SCC-DFTB (tight binding) predicts that diamond cubic Si (Fd-3m) (at 3 GPa) has a volume of 20 Å3/atom. When Si (Fd-3m) at ambient pressure is measured, the volume is 20.02 Å³/atom (diffraction).

PET-OMAD-S (machine-learned potential) predicts that ScCu2Al (Fm-3m) has a volume of 14 Å3/atom.

GGA-PBEsol predicts that half-Heusler NbCoSn (remark: without LO-TO splitting) has a highest phonon wavenumber at q = 0 (without LO–TO splitting) of 259 cm⁻¹.

GGA-PBEsol predicts that ordered AlAs0.5Sb0.5 (P-4m2) (at 1 GPa) has a lattice parameter a of 4.168 Å, a length of lattice vector c of 5.895 Å, a calculated density of 4.065 g/cm³, an average distance from each atom to its closest neighbor of 2.521 Å, a minimum distance from Al to its nearest neighbors of 2.488 Å and a d_max from Al to its first coordination shell of 2.621 Å.

r²SCAN gives tetragonal LaC2 (I4/mmm) a calculated density of 5.274 g/cm³, an average distance from each atom to its closest neighbor of 1.740 Å, a lattice parameter a of 3.951 Å, a length of lattice vector c of 6.571 Å and an average distance from the La site to its 10 nearest neighbors of 2.822 Å. In experiments on it, the density is 5.35 g/cm³ (α, tetragonal, X-ray) and a = 3.94, c = 6.572 Å (body-centred tetragonal).

GGA-PBEsol predicts that Zr2P2S (P-3m1) (remark: doubtful: it relaxed to a cell whose proportions differ from the given one's by over 8%) has an enthalpy of formation of -1.0 eV/atom.

PBEsol+D3(BJ) gives SrMg2Bi2 (P-3m1) a volume of 30 Å3/atom.

GGA-PBEsol gives NiSi (Pnma) (on the lattice of PtSi) a DOS within ~0.2 eV of EF of 0.335 states/eV per atom.

GGA-PBEsol predicts that α-Ti (P63/mmc) (-0.8% biaxial strain in the (0001) plane) has a DOS within ~0.2 eV of EF of 1.061 states/eV per atom, an avg. Fermi velocity vF of 2.761 10⁵ m/s, an orientationally averaged unscreened plasma frequency of 3.922 eV, a Drude ħω_p (ab-plane component) of 3.852 eV, a Drude ħω_p (c-axis component) of 4.057 eV and a product of resistivity and electron mean free path, averaged over directions of 11.37 10⁻¹⁶ Ω m². As measured, unstrained Ti (P63/mmc) has a plasma energy of 2.52 eV (Drude fit by eye to infrared optical constants).

r²SCAN gives B11 TiAg (P4/nmm) a DOS within ~0.2 eV of EF of 0.401 states/eV per atom and an avg. Fermi velocity vF of 4.536 10⁵ m/s.

HSE06@PBE gives NaCl-type LiH a calculated smallest direct gap of 3.970 eV.

GGA-PBEsol predicts that zinc-blende CdS (F-43m) (remark: without LO-TO splitting) has a highest phonon wavenumber at q = 0 (without LO–TO splitting) of 232 cm⁻¹. Measurements on CdS (F-43m) find a highest zone-centre phonon of 246 cm⁻¹ (film, 4.1 nm, 100 K, in situ resonant Raman).

HSE06@PBE predicts that MgZnO2 (P3m1) (+0.75% biaxial strain in the (0001) plane) has a calculated smallest direct gap of 3.587 eV. When MgZnO2 (alloy, P63mc) is measured, the band gap is 4.5 eV (film).

r²SCAN predicts that SnZn2O3 (I4/mmm) has a calculated band gap Eg of 0.0 eV.

GGA-PBE gives B2 CaTl a DOS within ~0.2 eV of EF of 0.500 states/eV per atom, an avg. Fermi velocity vF of 9.380 10⁵ m/s, a G_VRH of 18.17 GPa, a modulus of elasticity (Hill average) of 45.57 GPa, a C11 of 45.62 GPa and a C12 of 23.52 GPa.

revPBE predicts that GaBAs2 (R3m) (-1.5% biaxial strain in the (0001) plane) has an E(ε) − E(0) of 5.005 meV atom⁻¹ and an average in-plane stress (tensile positive) of -2.821 GPa.

PET-OMat-S (machine-learned potential) gives AuAg2In (P3m1) (remark: doubtful: it relaxed to a cell whose proportions differ from the given one's by over 8%) a lowest Γ-point phonon frequency excluding acoustic modes (imaginary reported as negative) of 47.73 cm⁻¹.

LDA predicts that Heusler ScPt2Sn has a volume of 17 Å3/atom. As measured, ScPt2Sn (Fm-3m) has a volume of 17.28 Å³/atom (diffraction).

GGA-PBEsol predicts that wurtzite MgS has an incompressibility of 58 GPa. In experiments on MgS (Fm-3m), the bulk modulus is 78.9 GPa (powder, high-pressure equation of state).

WC gives ScAlN2 (P4/mmm) (+2.4% uniaxial strain along [110]) an orientationally averaged effective hole mass (harmonic average) of 0.285 m0.

PBEsol+D3 predicts that GaInP2 (P3m1) has an orientationally averaged effective hole mass (harmonic average) of 0.190 m0.

LDA gives RuAl (P6_3/mmc) (on the lattice of AgAl) a DOS within ~0.2 eV of EF of 1.121 states/eV per atom and an avg. Fermi velocity vF of 3.310 10⁵ m/s.

PBEsol+D3(BJ) predicts that GaAl2N2As (I-4m2) (remark: doubtful: it includes the strain energy of another functional's geometry) has an enthalpy of formation of -0.5 eV/atom.

HSE06 gives ordered Sc0.5Ga0.5N (P3m1) (on the lattice of ScInN2) a calculated band gap Eg of 2.5 eV.

GGA-PBEsol gives HfNbC2 (P4/mmm) a DOS within ~0.2 eV of EF of 0.297 states/eV per atom, an avg. Fermi velocity vF of 7.020 10⁵ m/s, a G_VRH of 212.3 GPa, a modulus of elasticity (Hill average) of 510.1 GPa, a C11 of 549.0 GPa and a C12 of 186.4 GPa.

GGA-PBEsol predicts that MoCu2Al (F-43m) (remark: without LO-TO splitting) has a highest phonon wavenumber at q = 0 (without LO–TO splitting) of 312 cm⁻¹.

r²SCAN predicts that TaVC2 (P-6m2) has an enthalpy of formation of -0.2 eV/atom.

GGA-PBEsol predicts that rock-salt HfN (Fm-3m) (-1.2% biaxial strain in the (110) plane) has a DOS within ~0.2 eV of EF of 0.296 states/eV per atom, an avg. Fermi velocity vF of 11.03 10⁵ m/s, an orientationally averaged unscreened plasma frequency of 9.393 eV, a product of resistivity and electron mean free path, averaged over directions of 6.419 10⁻¹⁶ Ω m², an E(ε) − E(0) of 5.482 meV atom⁻¹ and an average in-plane stress (tensile positive) of -6.649 GPa. In experiments on HfN (Fm-3m), the plasma energy is 8.01 eV (film, 295 K, Drude-Lorentz fit to published optical spectra).

GGA-PBEsol gives TiRhCoAl (P4mm) (remark: doubtful) a Drude ħω_p (c-axis component) of 2.168 eV.

GGA-PBEsol predicts that diamond-cubic Ge (Fd-3m) has an incompressibility of 68 GPa. Experiment gives it a bulk modulus of 75 GPa (diamond, single crystal, adiabatic).

r²SCAN gives δ′-NbN (at 12 GPa) a ρph(300 K) in the ab plane of 16.53 uOhm cm, a ρc (phonon-limited, 300 K) of 13.40 uOhm cm, an electron-phonon interaction constant lambda of 0.175 and a mean free path le of conduction electrons at 300 K of 17.31 nm. As measured, NbN (Fm-3m) at ambient pressure has an electron–phonon coupling constant of 0.906 (by McMillan's formula). As measured, NbN (fcc, Fm-3m) at ambient pressure has a resistivity of 78 μΩ cm. As measured, NbN (phase not stated) at ambient pressure has a resistivity of 78 μΩ cm.

GGA-PBEsol gives Mg3ZnO4 (Cm) a polycrystalline shear wave velocity of 3.504 km/s and a θD^el of 514.1 K.